DFT results

With DFT (PBEsol), we obtain for BaGaPO (P3m1) a hole effective mass m_h* harmonically averaged over directions of 0.237 m_e, a shear modulus (VRH average) of 31.19 GPa, a Hill Young's modulus E_H of 80.99 GPa, an elastic stiffness coefficient c11 of 120.2 GPa and an elastic stiffness coefficient c12 of 44.13 GPa.
With PET-MAD-S 1.6 (machine-learned potential), we obtain for orthorhombic Ru2CaGeP (No. 42) a highest Gamma-point phonon wavenumber of the calculated cell of 364.9 cm^-1.
With PET-OMAD-S (machine-learned potential), we obtain for orthorhombic ordered In0.75Al0.25Sb0.25As0.75 (No. 25) a ΔE_f of -0.19 eV atom⁻¹.
Calculations on Ti2PdAu (Fm-3m) (on the lattice of Sc2PdAu) with r2SCAN meta-GGA yield a net magnetization of 0.70 μB/atom.
With PBEsol+SOC, we obtain for full-Heusler AlFeCo2 (-3.6% uniaxial strain parallel to [001]) a DOS within ~0.2 eV of E_F of 0.333 states/eV per atom, a max. atomic spin moment m_s of 2.688 μB and a max. abs. orbital moment on a single atom of 0.051 μB. As measured, CoFe0.5Al0.5 (Pm-3m) has an ordered moment of 2.68 μB (film, 10 nm, for Fe, 300 K, XMCD sum rules).
Calculations on rhombohedral B5Bi2As2Sb (No. 160) with DFT (PBEsol) yield a theoretical energy gap of 0.30 eV.
With DFT-LDA, we obtain for TiSi2-type titanium digermanide a DOS within ~0.2 eV of E_F of 0.372 states/eV per atom.
With HSE06 hybrid DFT, we obtain for tetragonal SnHgAg2S4 (No. 121) an effective mass of electrons of 0.13 m_e.
With PET-OMat-S (machine-learned potential), we obtain for Sr4GeS5 (I4) an atomic volume of 26.9 Å3/atom.
Calculations on orthorhombic ordered Ni2Si0.5Ge0.5 (No. 74) with DFT (PBEsol) yield a mass density of 8.024 g/cm3, a mean NN distance of 2.264 Å, a lattice constant a of 4.854 Å, a b-axis lattice constant of 4.861 Å, a unit-cell edge length c of 11.77 Å and an average distance from the Ni site to its first coordination shell of 2.463 Å.
With HSE12+SOC, we obtain for tetragonal ZnRhLa2C (No. 123) a DOS within ~0.2 eV of E_F of 0.483 states/eV per atom.
Calculations on orthorhombic ordered Mg0.25Hg0.5Zn0.25Te0.5S0.5 (No. 42) with DFT (PBEsol) yield a shear modulus (VRH average) of 15.89 GPa, a Hill Young's modulus E_H of 43.09 GPa, a highest Gamma-point phonon wavenumber of the calculated cell of 305.9 cm^-1, a ΔE_mix vs. I-42m MgHg2ZnS4 and I-42m MgHg2ZnTe4 of 40.30 meV per atom, a ν_H of 0.356 and a longitudinal sound speed in the polycrystalline material of 3.401 km/s.
With WC, we obtain for tetragonal In2Pd (No. 140) a minimum optical phonon frequency ω_min at the Γ point (imaginary modes negative) of 74.76 cm^-1.
With DFT (PBEsol), we obtain for monoclinic Sc6N3SO2 (No. 12) an atomic volume of 12.0 Å3/atom.
With DFT (PBEsol), we obtain for monoclinic ordered In0.25Ga0.25Al0.5Sb0.25As0.75 (No. 8) (remark: doubtful: the gap is so narrow that the bands may be inverted) an effective mass of electrons of 0.04 m_e.
With DFT-LDA, we obtain for trigonal ZrIn2F6 (No. 164) a theoretical minimum direct band gap of 3.483 eV.
With SCAN, we obtain for rhombohedral CdK2Cs2P2 (No. 166) an atomic volume of 40.7 Å3/atom.
With HSE06 hybrid DFT, we obtain for Rb4IrO4 (C2/m) (on the lattice of Cs4IrO4) a max. atomic spin moment m_s of 1.458 μB.
Calculations on rhombohedral Nb3Se2 (No. 166) with r2SCAN meta-GGA yield a ΔE_f of -0.28 eV atom⁻¹.
With r2SCAN+D3(BJ), we obtain for monoclinic GaCsTe2 (No. 15) (remark: doubtful: it includes the strain energy of another functional's geometry) a ΔE_f of -0.87 eV atom⁻¹.
Calculations on monoclinic LuH2Se2Cl (No. 11) with r2SCAN meta-GGA yield a ΔE_f of -1.10 eV atom⁻¹.
With PET-OMAD-S (machine-learned potential), we obtain for rhombohedral ordered In0.5Ga0.5As0.75Sb0.25 (No. 160) a compression modulus of 53 GPa.
Calculations on monoclinic NiCuGe3O8 (No. 8) with HSE06 hybrid DFT yield a ΔE_f of -1.47 eV atom⁻¹.
With DFT (PBEsol), we obtain for tetragonal Ir2CaSiP (No. 107) a DOS within ~0.2 eV of E_F of 0.307 states/eV per atom, a shear modulus (VRH average) of 101.8 GPa, a Hill Young's modulus E_H of 253.0 GPa, an elastic stiffness coefficient c11 of 314.5 GPa, an elastic stiffness coefficient c12 of 134.0 GPa and an elastic stiffness coefficient c13 of 86.28 GPa.